{"compound": "cubic CsPbBr3", "space_group": "Pm-3m", "method": "PET-MAD-S 1.6 (machine-learned potential)", "volume [Å³ per atom]": 41.9, "experimental value": "volume = 40.45 Å³/atom (diffraction)"}
{"compound": "Zr2AlC MAX phase", "system": "pressurized to 3 GPa", "method": "PBEsol", "volume [Å³ per atom]": 16.6}
{"compound": "Ba2 O6 Sn1 Ti1", "space_group": "#123", "system": "uniaxial strain ε = +1.2% along [001]", "method": "rigid-ion Morse (force field)", "volume [Å³ per atom]": 13.5}
{"compound": "As1 B3 P1 Sb1", "space_group": "#44", "method": "MACE-MPA-0 (machine-learned potential)", "lowest optical phonon at the zone centre (negative if imaginary) [cm⁻¹]": 118.4}